Computed values

HSE06@PBE predicts that CdSn2ZnO4 (I4mm) has a theoretical E_gap of 1.50 eV.
revPBE+D3(BJ) predicts that Ga3InSe3S (P3m1) (+2.4% biaxial strain parallel to (0001)) has a theoretical E_gap of 0.40 eV.
r2SCAN+rVV10 predicts that InCuPd2 (P-6m2) (at a pressure of 4 GPa) has a theoretical E_gap of 0.00 eV.
AM05 predicts that MnCdSe2 (Pm) has a theoretical E_gap of 0.83 eV.
HSE06@PBE predicts that a 2D sheet of Mo2S3Se (uniaxially strained by +1.5% along a shortest lattice vector, transverse dimensions unchanged) has a theoretical E_gap of 1.99 eV.
GGA-PBE gives LiScAs2O7 (C2) (-1.2% uniaxial strain along [100]) a theoretical E_gap of 3.64 eV.
LDA predicts that a sheet of Sb8Se6Te5S (+2% biaxial strain in its plane) has a theoretical E_gap of 0.44 eV.
HSE06@PBE gives SnSiO4 (Cmmm) (+2.25% [001]/[010] shear strain) a theoretical E_gap of 4.17 eV.
HSE06@PBE predicts that ZrCdO3 (R3c) (under uniaxial strain of -1.5% in the [1-100] direction) has a theoretical E_gap of 4.19 eV.
HSE06@PBE gives wurtzite AlN (P63mc) a theoretical E_gap of 5.38 eV. In the lab, it shows a band gap of 6.28 eV (wurtzite, 300 K).
HSE06 predicts that ZnCdO2 (P3m1) (under uniaxial strain of -3% in the [0001] direction) has a theoretical E_gap of 1.27 eV.
HSE06@PBE gives GaLiO2 (Cmmm) a theoretical E_gap of 4.39 eV. Experimentally, GaLiO2 (Pna21) has a band gap of 5.6 eV (powder, optical band gap).
LAK gives SrAg4CS (P-6m2) a theoretical E_gap of 0.00 eV.
r²SCAN gives Ni3PtGe2Si2 (Pm) (+3% strain along [001], no Poisson relaxation) a theoretical E_gap of 0.00 eV.
GGA-PBE gives Sc3Y2N5 (C2/m) (under uniaxial strain of +1.5% in the [100] direction) a theoretical E_gap of 0.00 eV.
LDA predicts that Ni2KSe2 (I4/mmm) (+2.4% biaxial strain in (001), no Poisson relaxation) has a theoretical E_gap of 0.00 eV. Measurements on unstrained Ni2KSe2 (I4/mmm) find a band gap of 0 eV (a metal, no gap).
r2SCAN0+D4 gives Ga5P3As2 (R3m) (cell parameters taken from Al5P3As2) a theoretical E_gap of 2.69 eV. In experiments on unstrained GaAs0.4P0.6 (alloy, F-43m), the band gap is 2.1 eV (300 K).
HSE06 gives ZrSnS4 (P2/m) (remark: doubtful: the step to a band edge, which was taken from another method's bands, may not hold here) a theoretical E_gap of 0.56 eV.
LDA gives ReHfS2Se2 (P-6m2) (-1.2% biaxial strain parallel to (0001)) a theoretical E_gap of 0.00 eV.
B3LYP gives Ga2Al2AsSb3 (R3m) (-2.25% uniaxial strain along [0001], other dimensions held) a theoretical E_gap of 1.36 eV.
GGA-PBE predicts that GeHf2O6 (C2) has a theoretical E_gap of 4.34 eV.
GW (G0W0 from PBE) predicts that MoZrLi2O6 (R3) has a theoretical E_gap of 4.09 eV.
HSE06 predicts that GaAlSc2O6 (R3) (+3.6% biaxial strain parallel to (0001)) has a theoretical E_gap of 5.34 eV.
HSE06@PBE gives cubic MgO2 a theoretical E_gap of 6.59 eV. In the lab, MgO2 (Pa-3) shows an optical gap of 4.41 eV (nanostructure, UV-Vis absorption).